Calculated properties

HSE06+SOC gives hole carriers in monoclinic Se2S in P21 an absolute Seebeck coefficient S(T = 300 K) at doping level N = 1e+18 cm⁻³ of 494 μV/K, an absolute Seebeck coefficient S(T = 300 K) at doping level N = 1e+19 cm⁻³ of 299 μV/K, an absolute Seebeck coefficient S(T = 300 K) at doping level N = 1e+20 cm⁻³ of 128 μV/K and an absolute Seebeck coefficient S(T = 300 K) at doping level N = 1e+21 cm⁻³ of 53 μV/K.

In the lab, SmF3 (Pnma) shows a volume of 13.00 Å³/atom (diffraction). r²SCAN predicts that SmF3 in Pnma has a volume per atom of 12.8 Å³/atom.

r²SCAN predicts that hexagonal AlCuTm in P-62m has a ρ (I ∥ a) at 300 K of 31 uOhm cm and an electrical resistivity along the c axis at 300 K of 21 uOhm cm.

r2SCAN+SOC gives electron carriers in trigonal Bi2Ca2Se5 in P-3m1 (remark: The undoped crystal's own electrons and holes change the coefficient by 10 μV/K or more up to 10¹⁸ per cm³ at 600 K and up to 10¹⁹ at 900 K, and the second set's often at heavier doping and lower temperature too. Those values hang on the gap, and on giving electrons and holes the same relaxation time. r2SCAN usually makes a gap too narrow. HSE06 gives these bands a gap of 0.72 eV) a (S²σ/τ)_max at T = 300 K subject to abs(S) ≥ 100 μV/K of 1.9 ×10¹⁰ W/(m K² s) and a (S²σ/τ)_max at T = 600 K subject to abs(S) ≥ 100 μV/K of 6.3 ×10¹⁰ W/(m K² s).

r2SCAN+U and HSE06 gives monoclinic CoCsF3 in C2/m a low-frequency dielectric constant of 6.5.

r2SCAN+SOC gives electron carriers in tetragonal MgKSb in P4/nmm a (S²σ/τ)_max at T = 300 K subject to abs(S) ≥ 100 μV/K of 3.5 ×10¹⁰ W/(m K² s) and a (S²σ/τ)_max at T = 600 K subject to abs(S) ≥ 100 μV/K of 38 ×10¹⁰ W/(m K² s).

HSE06+SOC predicts that hole carriers in wurtzite-stannite ZnAg2GeS4 has a peak τ-scaled power factor σS²/τ at 300 K of 7.9 ×10¹⁰ W/(m K² s), a peak τ-scaled power factor σS²/τ at 600 K of 23 ×10¹⁰ W/(m K² s) and a peak τ-scaled power factor σS²/τ at 900 K of 35 ×10¹⁰ W/(m K² s).

r²SCAN predicts that hexagonal ScK3Si2O7 in P63/mmc has a phonon cut-off frequency ν_max of 1091 cm^-1, a frequency of the highest longitudinal optical (LO) mode at the Γ point of 1091 cm^-1, a centroid of the phonon DOS of 393 cm^-1, a first-moment Debye temperature of 754 K, a widest phononic band gap of 216 cm^-1 and a zero-point energy (ZPE) of 73.1 meV atom⁻¹.